Calculated properties

orthorhombic Sc2Se2Te [Immm] by rev-vdW-DF2 => volume per atom 26.5 Å3/atom
cubic Nb2Ru6B [Fm-3m] by r2SCAN => volume per atom 13.7 Å3/atom
tetragonal ZrNiCuSi2 [I-4m2], -1.2% uniaxial strain parallel to [100] by HISS => calculated Eg 0.00 eV
trigonal SrNi2F6 [P-31m] by HSE06 => volume per atom 14.0 Å3/atom
SbPO5 [P4/nmm] by SevenNet-0 (machine-learned potential) => shear modulus (VRH average) 80.67 GPa, Hill-averaged Young's modulus 204.1 GPa, elastic constant C11 316.2 GPa, elastic constant C12 74.42 GPa, elastic constant C13 52.39 GPa, elastic constant C33 312.8 GPa
cubic Mg2AuAg [Fm-3m], input cell with Fm-3m symmetry by PET-OMAD-S (machine-learned potential) => E_form -0.44 eV per atom
tetragonal SrAgSi [I-4m2] by HSE06 => calculated Eg 0.00 eV
cubic ordered HfAuIn0.25Ga0.75 [P-43m], 4 GPa by HSE06 => calculated minimum vertical band gap 0.776 eV
scheelite-type zirconium orthogermanate, 15 GPa by PBEsol => shear modulus (VRH average) 101.0 GPa, Hill-averaged Young's modulus 271.3 GPa, elastic constant C11 483.8 GPa, elastic constant C12 226.3 GPa, elastic constant C13 187.0 GPa
trigonal ordered Ti0.4Zr0.6S0.8Se1.2 [P3m1] by PBEsol => electronic DOS in a window of about ±0.4 eV centered on the Fermi energy 0.302 states/eV per atom
tetragonal sodium zinc arsenate [I-4] by HSE06 => calculated Eg 5.04 eV
orthorhombic TiRu2PtAl2 [Cmmm] by PET-OMAD-S (machine-learned potential) => E_form -0.86 eV per atom
monoclinic MnWPt10 [C2/m] by AM05 (remark: not the ground state; doubtful: it includes the strain energy of another functional's geometry) => E_form -0.22 eV per atom
Au3Li [Pm-3m] by HSE06 => volume per atom 16.4 Å3/atom [experiment: volume = 15.68 Å³/atom (diffraction)]
In2SnTe [I-42d] by r2SCAN => E_form -0.24 eV per atom
monoclinic CuC4N2H4Cl2 [C2/m], 6 GPa by r2SCAN+D3(BJ) => longest center-to-vertex distance in the N coordination polyhedron 1.331 Å, relative volume change -14.17 %
B4NPAs2 [Pm] by HSE12 => calculated Eg 1.16 eV
trigonal Nb3Co2Cu [P-3m1], -1% uniaxial strain parallel to [11-20] by MACE-MPA-0 (machine-learned potential) => volume per atom 14.5 Å3/atom
tetragonal CrFe2Rh [I4/mmm] by RPA@PBEsol (remark: doubtful: it includes the strain energy of another functional's geometry) => E_form 0.00 eV per atom
BeZn3Te4 [P-43m] by r2SCAN+D3(BJ)-ATM => ⟨ε∞⟩ 7.583, n∞ (orientational average) 2.754, Δn (ne − no) 0.000
orthorhombic ordered Mg0.25Cd0.75Se0.25Te0.75 [Pmm2] by HSE06 => calculated minimum vertical band gap 1.736 eV
YPt3P [P4mm], -1% biaxial strain in the (001) plane by MS-PBEl => electronic DOS in a window of about ±0.2 eV centered on the Fermi energy 0.389 states/eV per atom, strain energy 3.296 meV per atom, average in-plane stress (tensile positive) -3.199 GPa
GaIn4As3Sb2 [R3m] by PET-OMat-S (machine-learned potential) => E_form -0.18 eV per atom
tetragonal K2MgCl2I2 [I4/mmm] by HSE06 => calculated Eg 4.73 eV